Calculated properties

Within r2SCAN+rVV10, Hf2RhNiCu2Al2 (P-4m2) is found to have a volume of 15 Å³/atom.
NbTa2Ru3 (No. 65) was studied in BEEF-vdW, where its volume equals 16 Å³/atom.
Rh2In3 (No. 164) (uniaxial strain ∥ [0001]: -1.6%) was studied in HISS, where its volume equals 19 Å³/atom.
Within r²SCAN, ZrAg2In (No. 99) is found to have a volume of 20 Å³/atom.
Within r2SCAN+SOC, PtAu2 (No. 164) is found to have a volume of 17 Å³/atom.
Within HISS, Hg2SeTe (No. 160) (ε_biax = +1.5% in the (11-20) plane) is found to have a volume of 32 Å³/atom.
Within MS0, PbSnO3 (No. 148) is found to have a volume of 17 Å³/atom. In experiments on PbSnO3 (Fd-3m), the volume is 15.39 Å³/atom (diffraction).
inverse Heusler Mn2CoSi was studied in OFR2 (remark: doubtful), where its volume equals 11 Å³/atom.